Simulation summary

ordered Sr0.25Ca0.75TiO3 in Pm, (120) facet by DFT-r2SCAN → E_surf 1.27 J m⁻²
Re2Si3 in I4/mmm by DFT-r2SCAN → E_hull (compound itself excluded from the hull) 73 meV atom⁻¹, DOS at the Fermi level 0.16 per eV per atom
Nb4Mg3O12F2 in C2/c by DFT-r2SCAN → incompressibility 138 GPa
CaLi4O3 in R-3m by DFT-r2SCAN → calculated E_gap 5.27 eV
CoFeTi2 in Fm-3m, (331) facet by DFT-r2SCAN → electron work function 4.06 eV
ReB2 (rhenium diboride) in R-3m by DFT-r2SCAN → V/N 9.1 Å3/atom [experiment: ReB2 (P63/mmc): volume 9.08 Å³/atom (diffraction)]
Au2CrAl in I4/mmm by DFT-r2SCAN → E_hull (compound itself excluded from the hull) 29 meV atom⁻¹, DOS at the Fermi level 0.28 per eV per atom
Cd3Bi2OF10 in C2 by DFT-HSE06 → calculated minimum direct band gap 4.13 eV
In6AgRh5 in Pmmm, (001) facet by the study of adsorption in HSE06+D4 (starting from r2SCAN+rVV10's structures) → adsorption energy ΔE_H calculated with HSE06+D4 -0.58 eV
Ti2MnO4 in Fd-3m by DFT-r2SCAN → calculated E_gap 0.00 eV
Mo4AuGaN2 in P2/m by DFT-r2SCAN → ρ_calc 10.80 g/cm^3, cohesive energy Ec 5.05 eV atom⁻¹, DOS at the Fermi level 0.393 per eV per atom
PuLuO4 in C2/m by DFT-r2SCAN → calculated E_gap 0.71 eV
AlZn2MgN3 in R3m by DFT-r2SCAN → modulus of rigidity 82 GPa, modulus of elasticity 210 GPa
ULu2O6 in P42/mnm by DFT-r2SCAN → V/N 14.1 Å3/atom
ordered Na0.75Li0.25CO2 in P-1 by G0W0 with the Bethe-Salpeter equation (from r2SCAN) → calculated optical band gap (G0W0-BSE) 4.17 eV, calculated Eb of the optical-gap exciton 3.06 eV
BaLaLuReSiO3 in P4/nmm, (001) surface by DFT-r2SCAN → E_surf 0.72 J m⁻²